Calculated properties

Calculations on tetragonal Co₃Zr₂Ca₂Si₃ (space group P4/nmm) with r2SCAN yield an atomic volume of 18.9 Å3/atom.

With r2SCAN, we obtain for monoclinic Ta₃Li₅S₁₀ (space group C2/m) (ISPIN = 1) a heat of formation of -1.27 eV per atom.

With PBE, we obtain for tetragonal PdRuPu₂ (space group P4/mmm) a largest atom-resolved magnetic moment of 5.03 μ_B, a J_s of 1.41 T, an absolute DOS spin polarization at E_F of 90 % and an energy of the lowest non-ferromagnetic order relative to the ferromagnetic state of 10 meV per magnetic atom.

Calculations on hexagonal ZrU₂Se₃S₃ (space group P-62m) with r2SCAN yield a density of 7.90 g/cm^3, a signed distance to the hull of all other phases (positive above) of 67 meV/atom, a cohesive energy per atom of 5.32 eV per atom and a density of states at the Fermi level of 0.02 per eV per atom.

With r2SCAN, we obtain for rhombohedral TiGaZnN₃ (space group R3m) a density of 5.73 g/cm^3, a signed distance to the hull of all other phases (positive above) of 54 meV/atom and a cohesive energy per atom of 4.77 eV per atom.

Calculations on tetragonal Be₂Os₂La₂I (space group I4/mmm) with r2SCAN+rVV10 yield a density of 8.42 g/cm^3, a cohesive energy per atom of 5.56 eV per atom and a density of states at the Fermi level of 0.34 per eV per atom.

With r2SCAN, we obtain for monoclinic Bi₄PtRh (space group Cm) a bulk modulus B_0 of 40 GPa.

With HSEsol, we obtain for K2BaSbH (space group P4/mbm) a heat of formation of -0.65 eV per atom.

With r2SCAN+rVV10, we obtain for rhombohedral MgLiAs (space group R-3m) an atomic volume of 19.6 Å3/atom.

Calculations on SrCuAs (space group P63/mmc) with r2SCAN yield an atomic volume of 22.3 Å3/atom.

Calculations on tetragonal RbBr₃ (space group I4/mcm) (gap: HSE06, wavelength: 589, thickness: 500) with r2SCAN+rVV10 yield a computed E_P at the smallest direct gap of 2.34 eV.

Experiment gives LaI3 (Cmcm) a band gap of 3.3 eV. With DD-r2SCANH with spin-orbit coupling, we obtain for orthorhombic LaI₃ (space group Cmcm) a computed band-gap energy of 3.03 eV.

Calculations on CsCl-type ReTi with r2SCAN yield a density of 13.00 g/cm^3, a cohesive energy per atom of 6.54 eV per atom and a density of states at the Fermi level of 0.71 per eV per atom.

With r2SCAN, we obtain for trigonal Lu₂NaPS₂ (space group P-3m1) a net magnetization of 0.00 μB per atom.

Calculations on tetragonal FeCu₃Ba₄O₈ (space group P4₂/mmc) with r2SCAN yield a heat of formation of -1.99 eV per atom.

With the learned potential PET-OMATPES, at its own relaxed structure and not DFT's, we obtain for triclinic Be₂EuB₂O₆ (space group P-1) a volume of the structure optimised with an ML potential alone of 10.23 Å3/atom, a formation energy (MLIP relaxation, no DFT) of -2.873 eV per atom and an energy relative to competing phases after MLIP-only relaxation of 46 meV/atom.

Calculations on tetragonal Na₅KO₃ (space group I-4m2) with r2SCAN yield a heat of formation of -1.28 eV per atom.

With r2SCAN linear response, Monte Carlo, we obtain for trigonal Fe₃CoKO₇ (space group P3) an antiferromagnetic ordering temperature T_N from linear-response exchange parameters of 1195 K.

Calculations on cubic FeO₂H (space group P2₁3) with r2SCAN yield a max. AM spin splitting of 0.27 eV, an average altermagnetic spin splitting of 0.049 eV and an altermagnetic (AM) stabilisation energy ΔE = min(E_non-AM) − min(E_AM) of 0.2 meV per magnetic atom.

With HSEsol, we obtain for orthorhombic PdCs₂Br₂Cl₃ (space group Immm) an atomic volume of 34.6 Å3/atom.

With r2SCAN+U, we obtain for tetragonal V₂LaRbO₆ (space group P4/mmm) a computed smallest direct gap of 1.19 eV.

Calculations on tetragonal Au₃Mg (space group I4/mmm) with r2SCAN yield a negative of the reaction energy for N₂ uptake of 0.00 eV per molecule and a first-step N₂ uptake by mass of 0.0 %.

With r2SCAN, we obtain for cubic GaSc₃C (space group Pm-3m) a net magnetization of 0.00 μB per atom.

Calculations on orthorhombic AlCuTe₂ (space group Pmc2₁) with HSEsol yield an atomic volume of 26.8 Å3/atom.

With PBE, we obtain for tetragonal GaNi₉ (space group P4/m) a G-modulus of 83 GPa and an elastic modulus (E) of 216 GPa.

Calculations on rhombohedral AgCs₂I (space group R-3m) with HSE06 yield a computed smallest direct gap of 2.32 eV, a density of 3.47 g/cm^3 and a signed distance to the hull of all other phases (positive above) of 67 meV/atom.

Calculations on monoclinic GaPd₂LiO₆ (space group C2/c) with r2SCAN yield a computed smallest direct gap of 1.96 eV.

Calculations on monoclinic HfU₂O₆ (space group P2₁/m) with r2SCAN yield a density of 10.82 g/cm^3 and a cohesive energy per atom of 7.45 eV per atom.

Calculations on rhombohedral Tc₂Li₃O₈ (space group R-3m) with PBE yield a density of 3.54 g/cm^3, a signed distance to the hull of all other phases (positive above) of 96 meV/atom, a cohesive energy per atom of 5.02 eV per atom and a density of states at the Fermi level of 0.47 per eV per atom.

In experiments on LaNaCs2Cl6 (Fm-3m), the formation enthalpy is -2391 kJ/mol (ideal cryolite (elpasolite), cubic, single crystal, 298 K, solution calorimetry with thermochemical cycle). With r2SCAN, we obtain for double perovskite LaNaCs₂Cl₆ a heat of formation of -2.47 eV per atom.

Calculations on NpF4 (space group I422) with r2SCAN yield a largest atom-resolved magnetic moment of 2.64 μ_B, a J_s of 0.51 T and an energy of the lowest non-ferromagnetic order relative to the ferromagnetic state of 3.7 meV per magnetic atom.

Calculations on orthorhombic Ga₂CoMg (space group Pnma) with PBE yield a net magnetization of 0.00 μB per atom.